orthorhombic CrOs₃ in Pmmn by AM05 -> density of electronic states g(E) within roughly 0.2 eV on either side of the Fermi level 0.801 states/eV per atom
trigonal Cu₂LaNaSb₂ in P-3m1 by DFT (r2SCAN) -> calculated density 6.125 g/cm^3, mean distance to the closest neighbouring atom 2.823 Å, a 4.467 Å, unit-cell parameter c 8.355 Å, mean distance d_avg of the 3 nearest atoms from the Sb site 2.579 Å
monoclinic SSe₅Sn₃ in Cm by r²SCAN+rVV10 (remark: doubtful) -> reciprocal of the direction-averaged inverse hole effective mass 0.463 m_e
orthorhombic AuGe₄ in Ccce, +2.4% biaxial strain in the (010) plane, other dimensions held by DFT (r2SCAN) -> density of electronic states g(E) within roughly 0.2 eV on either side of the Fermi level 0.398 states/eV per atom
tetragonal BaN₂Zr in P4/nmm, +1.5% uniaxial strain along [001] by hybrid DFT (HSE06) -> calculated E_gap 2.15 eV; vs experiment: unstrained BaN2Zr (P4/nmm): band gap 1.97 eV (polycrystal, optical absorption edge)
monoclinic Nb₂PdTa₈ in C2/m, -1.6% uniaxial strain along [010] by DFT (PBEsol) -> cell volume per atom 17.2 A^3/atom
tetragonal BiPSSr₄ in I4mm, at 3 GPa by PBEsol+D3(BJ) -> electron effective mass m* 0.09 m_e
In7GaP5Sb3 in R3m, +0.75% biaxial strain in the (0001) plane by MACE-MPA-0+D3(BJ) (machine-learned potential) -> E(ε) − E(0) 1.042 meV per atom, direction-averaged in-plane stress σip (positive for tension) 0.784 GPa
tetragonal BaS₄SrZr in I4mm by hybrid DFT (HSE06) -> cell volume per atom 26.9 A^3/atom
monoclinic Fe₇Ni₃ in C2/m by MACE-MPA-0 (machine-learned potential) (remark: without LO-TO splitting) -> top zone-centre optical mode 222 cm^-1
tetragonal IrRu₂Ti₃ in I4/mmm, +2.4% biaxial strain in the (001) plane by CHGNet 0.3.0 (machine-learned potential) -> E(ε) − E(0) 5.608 meV per atom, direction-averaged in-plane stress σip (positive for tension) 2.626 GPa
orthorhombic Cu₃S₄Sb in Amm2, Ima2 order by BLYP (remark: doubtful: it includes the strain energy of another functional's geometry) -> energy per atom referenced to the P-43m atomic arrangement 65.28 meV per atom
monoclinic Al₂F₈Hf in C2/m by hybrid DFT (HSE06) -> a 8.414 Å, cell parameter along the b axis 6.839 Å, unit-cell parameter c 5.175 Å, calculated density 4.288 g/cm^3, mean distance to the closest neighbouring atom 1.919 Å, interaxial angle β in the conventional cell 90.36 deg
orthorhombic CdSSeSn in Pmm2, at 2 GPa by rVV10 -> cell volume per atom 24.2 A^3/atom
tetragonal Bi₂Mg₄N in I4/mmm by PET-OMat-S (machine-learned potential) -> cell volume per atom 21.0 A^3/atom
rhombohedral Li₃Pd₈Pt in R-3m by AM05 (remark: doubtful: it includes the strain energy of another functional's geometry) -> ΔHf -0.06 eV per atom
monoclinic C₆H₁₆ClIN₂Zn in C2/c, at 3 GPa by r²SCAN+D3(BJ) (remark: without LO-TO splitting) -> top zone-centre optical mode 3200 cm^-1
orthorhombic Ba₃SSe₂ in Immm, +1.5% shear strain between [001] and [100] by TASK (remark: doubtful) -> electron effective mass m* 0.43 m_e
Ti2S3Se in Pm by HSE06+D3(BJ) (remark: doubtful) -> calculated lowest direct bandgap 0.533 eV
tetragonal Co₆MoTa in I4mm by EAM (force field) -> isotropic shear modulus μ (Hill approximation) 54.13 GPa, Hill-averaged Young's modulus 148.0 GPa, C11 209.4 GPa, C12 179.4 GPa, C13 169.7 GPa, C33 214.5 GPa
orthorhombic Al₆OS₂Se₆ in Imm2 by DFT (r2SCAN) -> ΔHf -1.27 eV per atom
trigonal Cd₃MgSSe₃ in P3m1 by r²SCAN+rVV10 -> reciprocal of the direction-averaged inverse hole effective mass 0.367 m_e
monoclinic GaPt₂S₃ in Cm by TM -> calculated E_gap 0.00 eV
BaSrPb4O6 in Amm2, on the lattice of BaSrSn4O6 by DFT (r2SCAN) -> reciprocal of the direction-averaged inverse hole effective mass 0.584 m_e